Calculated properties

## Ga2 S3 Te1 Tl2 (Pm)
PET-OMat-S (machine-learned potential) results
remark: doubtful: it relaxed to a cell whose proportions differ from the given one's by over 8%; without LO-TO splitting
highest Γ-point phonon frequency: 313 cm-1

## Co1 Ti6 Zn1 (I4/mmm)
PET-OMat-S (machine-learned potential) results
remark: without LO-TO splitting
highest Γ-point phonon frequency: 277 cm-1

## Mg2FeH6 (Fm-3m), +2.25% shear strain between [110] and [001]
PBEsol results
remark: without LO-TO splitting
highest Γ-point phonon frequency: 1923 cm-1
lab value: unstrained Mg2FeH6 (Fm-3m): highest zone-centre phonon = 1873 cm⁻¹ (Raman and inelastic neutron scattering)

## LaAu4Ag (F-43m)
PET-OMat-S (machine-learned potential) results
remark: without LO-TO splitting
highest Γ-point phonon frequency: 198 cm-1